Calculated properties

Task: estimate the rVV10 result for Pb$_2$SeCTe$_5$ (space group P3m1).
Answer: V/N 30.2 Å³/atom

Task: estimate the LDA result for NiRu (space group P4/mmm) (on the lattice of NiCu) (remark: without LO-TO splitting).
Answer: ω$_{max}$(Γ) 332 cm-1

Task: estimate the r²SCAN result for Ta$_2$NbCo$_9$ (space group P-3m1) (+1.5% uniaxial strain along [11-20]).
Answer: mean density of states in a window of roughly ±0.4 eV centred on E$_F$ 0.849 states/eV per atom, E$_{strain}$ 3.012 meV/atom and σ$_{uniaxial}$ (tensile > 0) 5.566 GPa

Q: What does GGA-PBEsol give for LaCd2 (space group P6/mmm)?
A: The enthalpy of formation is -0.38 eV per atom.

Q: What does LDA give for ordered Sn$_{0.75}$Ge$_{0.25}$S$_{0.5}$Se$_{1.5}$ (space group P-3m1) (+1.6% biaxial strain in the (0001) plane, other dimensions held)?
A: The E$_{strain}$ is 5.593 meV/atom and the half-trace of the in-plane stress tensor (compression negative) is 2.328 GPa.

Q: What does GGA-PBEsol give for a freestanding sheet of indium monoselenide (InSe)?
A: The calculated direct band gap is 1.717 eV.

Task: estimate the PET-OMat-S (machine-learned potential) result for Nd$_2$NiSi$_3$ (space group P-6m2).
Answer: V/N 20.0 Å³/atom

Task: estimate the PBE+D3(BJ) result for ordered ZrSe$_{1.5}$S$_{0.5}$ (space group Cm).
Answer: V/N 23.8 Å³/atom

Task: estimate the LDA result for SnCSi6 (space group P-42m) (+0.75% uniaxial strain along [001]).
Answer: E$_{strain}$ 0.334 meV/atom and σ$_{uniaxial}$ (tensile > 0) 0.793 GPa

Q: What does GGA-PBEsol give for GeSi$_2$ (space group Cm) (-0.75% biaxial strain in the (001) plane)?
A: The calculated direct band gap is 0.528 eV.

Task: estimate the rev-vdW-DF2 result for ordered W$_{0.5}$Mo$_{0.5}$O$_3$ (space group P2$_1$/m) (-2.4% uniaxial strain along [010]).
Answer: direction-averaged hole mass m$_h$ (harmonic mean) 1.748 m₀, E$_{strain}$ 5.578 meV/atom and σ$_{uniaxial}$ (tensile > 0) -5.666 GPa

Q: What does PBE+U give for Sb4CoNi3O12 (space group P-1)?
A: The net spin moment is 0.05 μB per atom.

Task: estimate the GGA-PBE result for Rb$_3$NiSn$_4$ (space group Pmmn).
Answer: maximum spin magnetic moment on a single atom 0.000 μB

Q: What does BLYP give for a sheet of PbTe?
A: The average in-plane Young's modulus of the sheet is 36.59 N/m.

Task: estimate the LDA result for CoPt (space group Pm-3m) (at 4 GPa) (remark: doubtful: it includes the strain energy of another functional's geometry).
Answer: enthalpy with the P-6m2 phase taken as zero 141.8 meV/atom

Q: What does MACE-MPA-0 (machine-learned potential) give for Lu2CdS4 (space group Fd-3m) (+0.8% biaxial strain in the (001) plane)?
A: The V/N is 24.8 Å³/atom.
As measured, unstrained Lu2CdS4 (Fd-3m) has a volume of 23.41 Å³/atom (diffraction).

Q: What does GGA-PBEsol give for silicon (Si) (space group C2/m) (remark: without LO-TO splitting)?
A: The ω$_{max}$(Γ) is 532 cm-1.
As measured, Si (diamond cubic, Fd-3m) has a highest zone-centre phonon of 520 cm⁻¹ (single crystal, micro-Raman).

Task: estimate the GGA-PBEsol result for hexagonal lanthanum oxysulfide (space group P-3m1) (-1.2% uniaxial strain along [0001]).
Answer: electron effective mass m* 0.93 m₀

Q: What does MACE-MPA-0 (machine-learned potential) give for ordered HgS$_{0.5}$Se$_{0.5}$ (space group P3m1) (+2.4% biaxial strain in the (0001) plane, other dimensions held)?
A: The E$_{strain}$ is 9.541 meV/atom and the half-trace of the in-plane stress tensor (compression negative) is 2.104 GPa.

Task: estimate the LDA result for dicalcium germanide (Ca$_2$Ge) (space group P6$_3$/mmc).
Answer: mean density of states in a window of roughly ±0.2 eV centred on E$_F$ 0.092 states/eV per atom

Task: estimate the GGA-PBEsol result for Fe$_3$Co$_{10}$Pt (space group P3m1) (+1% biaxial strain in the (0001) plane).
Answer: V/N 11.2 Å³/atom

Task: estimate the GW (G0W0@PBE) result for ordered Sn$_{0.5}$Ge$_{0.25}$Si$_{0.25}$O$_2$ (space group Pm) (+1.5% biaxial strain in the (001) plane).
Answer: calculated direct band gap 2.559 eV

Task: estimate the r²SCAN result for In2Al2AsSb3 (space group Pmm2) (+1.6% biaxial strain in the (100) plane).
Answer: direction-averaged hole mass m$_h$ (harmonic mean) 0.097 m₀, E$_{strain}$ 5.169 meV/atom and half-trace of the in-plane stress tensor (compression negative) 1.681 GPa

Q: What does GGA-PBE give for B2 MgPd?
A: The bulk modulus K is 93 GPa.